Computed values

Calculations on tin triphosphide [No. 166] with PET-MAD-S 1.6 (machine-learned potential) yield a formation energy of 0.0 eV/atom.
Calculations on rocksalt scandium arsenide (biaxially strained by +2.4% in the (001) plane) with PBE yield a computed band gap of 0.0 eV. When unstrained ScAs (Fm-3m) is measured, the band gap is 0 eV (metallic, no gap).